Within PBEsol, WAl₆O₁₂ in R3̄ (remark: without LO-TO splitting) is found to have a highest zone-center phonon of 879 cm-1.
Within HSEsol, Na2CuPS4 in I-42m (remark: without LO-TO splitting) is found to have a highest zone-center phonon of 555 cm-1.
Within LDA, C54 TiGe₂ (+2% biaxial strain in the (100) plane) (remark: without LO-TO splitting) is found to have a highest zone-center phonon of 294 cm-1.
Within PBEsol, MgYCu3Ag in R3m (remark: without LO-TO splitting) is found to have a highest zone-center phonon of 263 cm-1.
Within HSE06, RbKZnSn in P21/m (+3.6% biaxial strain in the (001) plane) (remark: without LO-TO splitting) is found to have a highest zone-center phonon of 227 cm-1.
Within AM05, NbV in Fd3̄m (on the lattice of TaNb) (remark: without LO-TO splitting) is found to have a highest zone-center phonon of 182 cm-1.
SnGe₃Se₂Te₂ in Cm was studied in PBEsol (remark: without LO-TO splitting), where its highest zone-center phonon equals 175 cm-1.
GaBa₃N₃ in P6₃/m was studied in PBEsol (remark: without LO-TO splitting), where its highest zone-center phonon equals 565 cm-1.
AlPd₂Mg₆ in P3̄m1 was studied in PBEsol (remark: without LO-TO splitting), where its highest zone-center phonon equals 324 cm-1.
B2 MnNi (+3% uniaxial strain along [001]) was studied in r2SCAN (remark: without LO-TO splitting), where its highest zone-center phonon equals 264 cm-1.
Within rVV10, rhombohedral Sb₂Te₃ in R3̄m (+1.6% uniaxial strain along [1-100], other dimensions held) (remark: without LO-TO splitting) is found to have a highest zone-center phonon of 152 cm-1. Experimentally, unstrained Sb2Te3 (rhombohedral, R-3m) has a highest zone-centre phonon of 165 cm⁻¹ (Raman spectroscopy).
Within LDA, TiSn₂Se₆ in R3̄ (remark: doubtful: it relaxed to a cell whose proportions differ from the given one's by over 8%; without LO-TO splitting) is found to have a highest zone-center phonon of 260 cm-1.
ZnCuRu₂ in P4mm was studied in PET-MAD-S 1.6 (machine-learned potential) (remark: without LO-TO splitting), where its highest zone-center phonon equals 260 cm-1.
MgBaB₂O₅ in C2 (+1% biaxial strain in the (100) plane, other dimensions held) was studied in r2SCAN (remark: without LO-TO splitting), where its highest zone-center phonon equals 1370 cm-1.
Within MACE-MPA-0+D3(BJ) (machine-learned potential), As₄Se₃ in R3̄m (remark: without LO-TO splitting) is found to have a highest zone-center phonon of 248 cm-1.
Within r2SCAN, SnLiAs in R3̄m (remark: without LO-TO splitting) is found to have a highest zone-center phonon of 332 cm-1.
Within HSE06, Al₃NiW₂ in R3̄m (-4.5% uniaxial strain along [0001]) (remark: without LO-TO splitting) is found to have a highest zone-center phonon of 589 cm-1.
Pt₃ZrB in Pm3̄m was studied in PBEsol (remark: without LO-TO splitting), where its highest zone-center phonon equals 492 cm-1.
Ti2MoWGe4Si4 in C222 was studied in PET-OMat-S (machine-learned potential) (remark: without LO-TO splitting), where its highest zone-center phonon equals 397 cm-1.
SnRh in P6₃/mmc was studied in PET-MAD-S 1.6 (machine-learned potential) (remark: without LO-TO splitting), where its highest zone-center phonon equals 204 cm-1.
Rb2PdOSe in Imm2 (+5.4% shear strain between [010] and [001]) was studied in HSE06 (remark: without LO-TO splitting), where its highest zone-center phonon equals 424 cm-1.
HfSc₂Te₄ in Cmmm (-1% biaxial strain in the (001) plane) was studied in SevenNet-0 (machine-learned potential) (remark: without LO-TO splitting), where its highest zone-center phonon equals 221 cm-1.
PtZnH₆ in R3̄ was studied in PBEsol (remark: without LO-TO splitting), where its highest zone-center phonon equals 2111 cm-1.
Within PBEsol, AgCuCdSiSe4 in I-4 (+1.2% uniaxial strain along [110]) (remark: without LO-TO splitting) is found to have a highest zone-center phonon of 391 cm-1.